cubic Mg₂SnSe₄ in Fd3̄m, (001) in-plane biaxial strain of +1.6% by MS0 => theoretical band gap Eg 0.0 eV
tetragonal CsCu₂P in I4₁/amd by HSE06 => theoretical band gap Eg 1.7 eV
trigonal In₂Ga₂NSb₃ in P3m1 by LAK => theoretical band gap Eg 0.0 eV
orthorhombic germanium selenide in Pmma by r2SCAN+rVV10 => theoretical band gap Eg 0.0 eV; vs measured: GeSe (Pnma): band gap 1.2 eV (optical)
tetragonal Mg₂TiCd in P4/mmm by SG4 => theoretical band gap Eg 0.0 eV
hexagonal Hf₂InN in P6₃/mmc by LDA (VWN) => theoretical band gap Eg 0.0 eV
rhombohedral GdKSe₂ in R3̄m, same cell size and shape as GdTlSe₂ by B3PW91 => theoretical band gap Eg 2.9 eV
orthorhombic Pb₅Sn₂Se₇ in Immm, Immm chemical order, 48% hetero-pairs by BLYP => theoretical band gap Eg 0.3 eV
trigonal Hf₂WS₂Se₄ in P3m1 by LDA => theoretical band gap Eg 0.0 eV
rhombohedral Sc₄Ag₂AuAl in R3̄m by r2SCAN => theoretical band gap Eg 0.0 eV
Y2Zn2Tl in P4/mbm by vdW-DF-cx => theoretical band gap Eg 0.0 eV
monoclinic Zr₂CoSi₂ in C2/m, +0.75% axial strain in the [001] direction by r2SCAN => theoretical band gap Eg 0.0 eV
orthorhombic ZrTi₅S₈ in Cmmm by OFR2 => theoretical band gap Eg 0.0 eV
Mg4AuCu2Al in C2/m, +2.25% shear strain between [100] and [010] by HSE06 => theoretical band gap Eg 0.0 eV
monoclinic gold(III) chloride in P2₁/c by mBJ => theoretical band gap Eg 1.9 eV
C4O6 in P21/c by HSE06+D3(BJ) => theoretical band gap Eg 4.9 eV
tetragonal PtAl₄Sn in P4/mmm by r2SCAN => theoretical band gap Eg 0.0 eV
tetragonal K₂SF₂Cl₄ in I4/mmm by HSE06 => theoretical band gap Eg 2.8 eV
AuAlS2 in P42/m by TASK => theoretical band gap Eg 4.6 eV
AgAuCu4 in C2/m, -0.5% uniaxial strain along [010] by r2SCAN => theoretical band gap Eg 0.0 eV
Sb2AsTe in C2/m, +4.5% shear strain between [010] and [100] by HSE06 => theoretical band gap Eg 0.0 eV
monoclinic Cr₂TiNbN₄ in P2/m, ↑↑↓ spin order by BEEF-vdW => theoretical band gap Eg 0.0 eV
tetragonal PdNiIn₄ in P4/mmm by HSE06 => theoretical band gap Eg 0.0 eV
triclinic Ge₂Bi₂Te₅ in P1, P1 chemical order, 44% hetero-pairs by HSE06 => theoretical band gap Eg 0.8 eV